Calculated properties

| formula | space group | system | experimental value | method | volume [Å³ per atom] |
|---|---|---|---|---|---|
| Pt8 Ti1 | I4/mmm, tetragonal | -1% uniaxial strain along [001] | unstrained Pt8 Ti1 (I4/mmm): volume 14.96 Å³/atom (diffraction) | EAM (force field) | 15.2 |